barium calcium titanium oxide (BaCaTi₂O₆) in Fm3̄m, No. 225 ((111)-plane biaxial strain: +0.75%) was studied in optB88-vdW (remark: doubtful: the result may have an error that comes from the set-up or the analysis), where its hole mass (harmonic mean over directions) equals 1.178 m_e.
Within DFT-PBE, calcium carbide-II in C2/c, No. 15 is found to have a volume of 16 Å³ per atom. Experiment gives CaC2 (P-1) a volume of 16.32 Å³/atom (diffraction).
Within DFT-PBEsol, In3GaO6 in R3 (-1.6% biaxial strain in the (0001) plane) (remark: doubtful) is found to have a hole mass (harmonic mean over directions) of 1.498 m_e.
Within PET-MAD-S 1.6 (machine-learned potential), tantalum niobium oxide (TaNbO₅) in Pmn2₁, No. 31 is found to have a volume of 14 Å³ per atom.